Calculated properties

## tetragonal CoNiMn2 (space group P4/mmm)
DFT-r2SCAN results
density of states N(E) averaged over approximately EF ± 0.4 eV: 0.472 states/eV per atom
spin polarization ratio near the Fermi energy: 56.86 %
ω_max(Γ) of the simulation cell: 310.9 1/cm
maximum spin magnetic moment on a single atom: 3.484 μ_B
ΔH_mix relative to NiMn (Pm-3m) and CoMn (Pm-3m): -41.44 meV per atom

## monoclinic Mg5TaO6 (space group C2/m)
BLYP results
remark: doubtful: a missing or small moment may come from starting with too little spin, or none
density of states N(E) averaged over approximately EF ± 0.4 eV: 0.500 states/eV per atom

## rhombohedral Ge2Si3C2 (space group R3m), under an applied pressure of 4 GPa
DFT-r2SCAN results
density of states N(E) averaged over approximately EF ± 0.4 eV: 0.136 states/eV per atom

## Ti3ZnCu2Ga6 (space group C2/m)
DFT (LDA) results
density of states N(E) averaged over approximately EF ± 0.4 eV: 0.370 states/eV per atom

## monoclinic Sc4AsSbPBi (space group P2/m)
r2SCAN+rVV10 results
density of states N(E) averaged over approximately EF ± 0.4 eV: 0.142 states/eV per atom

## CdGa2 (space group I41/amd)
HISS results
density of states N(E) averaged over approximately EF ± 0.4 eV: 0.338 states/eV per atom

## HfMoGe (space group Pnma), +1% uniaxial strain along [010]
DFT-HSE06 results
density of states N(E) averaged over approximately EF ± 0.4 eV: 0.322 states/eV per atom
strain energy: 0.715 meV per atom
uniaxial stress σ (positive in tension): 1.436 GPa

## tetragonal Ni3Fe (space group I4/mmm)
DFT (LDA) results
density of states N(E) averaged over approximately EF ± 0.4 eV: 0.953 states/eV per atom
spin polarization ratio near the Fermi energy: -57.01 %
maximum spin magnetic moment on a single atom: 2.885 μ_B
measured: Ni3Fe (Pm-3m): ordered moment 2.97 μB (for Fe, neutron diffraction)

## Pt3Cd2 (space group C2/m)
optB88-vdW results
density of states N(E) averaged over approximately EF ± 0.4 eV: 0.584 states/eV per atom

## tetragonal Ba2Sr2InGa3Al4 (space group I4mm), applied [110]–[001] shear of +3%
DFT-HSE06 results
density of states N(E) averaged over approximately EF ± 0.4 eV: 0.237 states/eV per atom
strain energy: 2.042 meV per atom
τ: 0.789 GPa

## monoclinic Rh2Cu3 (space group C2/m)
DFT-PBEsol results
density of states N(E) averaged over approximately EF ± 0.4 eV: 0.818 states/eV per atom

## monoclinic Co2PdPtNi8 (space group C2/m)
r2SCAN+rVV10 results
density of states N(E) averaged over approximately EF ± 0.4 eV: 1.013 states/eV per atom
spin polarization ratio near the Fermi energy: -73.59 %
maximum spin magnetic moment on a single atom: 2.057 μ_B